First-principles data

With PBEsol, we obtain for AgCuHgGeSe4 [I-4, No. 82] (remark: doubtful) a basal-plane (⊥ c) lattice thermal conductivity at room temperature of 1.033 W/m-K.
In the lab, unstrained GeTe (R3m) shows a thermal conductivity of 4.4 W/(m K) and a thermal conductivity of 8 W/(m K) (300 K). With r²SCAN, we obtain for α-GeTe [R3m] (-2.4% biaxial strain in the (10-10) plane) (remark: doubtful: a label or description may not fit the structure that was computed) a basal-plane (⊥ c) lattice thermal conductivity at room temperature of 3.287 W/m-K and a c-axis κ_lat at room temperature of 2.985 W/m-K.
Calculations on SiGe7 [R3] with PBEsol (remark: doubtful; metallic, and in good metals electrons carry most of the heat; the lattice part leaves out scattering by electrons, so may be too high) yield a basal-plane (⊥ c) lattice thermal conductivity at room temperature of 4.261 W/m-K.
Measurements on Pb0.5Sn0.5Te (alloy, Fm-3m) find a thermal conductivity of 0.77 W/(m K) (295 K, less the electrons' part). Calculations on SnPbTe2 [R-3m, No. 166] with PBEsol (remark: doubtful) yield a basal-plane (⊥ c) lattice thermal conductivity at room temperature of 1.860 W/m-K.
In experiments on ZrO2 (P42/nmc), the thermal conductivity is 3 W/(m K) (tetragonal, ceramic, yttria-stabilised (Y-TZP)). With PBEsol, we obtain for ZrO2 [P4_2/nmc, No. 137] (remark: doubtful) a basal-plane (⊥ c) lattice thermal conductivity at room temperature of 6.234 W/m-K.
With r²SCAN, we obtain for Cu2GaAlS4 [I-42m, No. 121] (remark: doubtful: two programs disagree under PBEsol) a basal-plane (⊥ c) lattice thermal conductivity at room temperature of 9.248 W/m-K.
With PBEsol, we obtain for delafossite AgInO2 (remark: doubtful) a basal-plane (⊥ c) lattice thermal conductivity at room temperature of 14.85 W/m-K and a c-axis κ_lat at room temperature of 21.59 W/m-K.
Calculations on Li2O [Fm-3m, No. 225] (uniaxial [111] strain of +1.5%) with PBEsol (remark: doubtful) yield a basal-plane (⊥ c) lattice thermal conductivity at room temperature of 19.80 W/m-K, a c-axis κ_lat at room temperature of 18.15 W/m-K and a directionally averaged lattice thermal conductivity at room temperature without isotope scattering of 19.82 W/m-K.
Calculations on CaZrV2O8 [I-4m2] with r²SCAN (remark: doubtful) yield a basal-plane (⊥ c) lattice thermal conductivity at room temperature of 5.294 W/m-K.
With r²SCAN, we obtain for Ag2CdSiS4 [I-42m, No. 121] (remark: doubtful) a basal-plane (⊥ c) lattice thermal conductivity at room temperature of 0.709 W/m-K.
As measured, CdSe (P63mc) has a thermal conductivity of 6.2 W/(m K) (hexagonal, point group 6mm, single crystal, in the basal plane, 293 K). Calculations on wurtzite CdSe [P63mc] with PBEsol (remark: doubtful) yield a basal-plane (⊥ c) lattice thermal conductivity at room temperature of 7.533 W/m-K.
With PBEsol, we obtain for Sc5In3N8 [R-3m, No. 166] (remark: doubtful) a basal-plane (⊥ c) lattice thermal conductivity at room temperature of 11.33 W/m-K.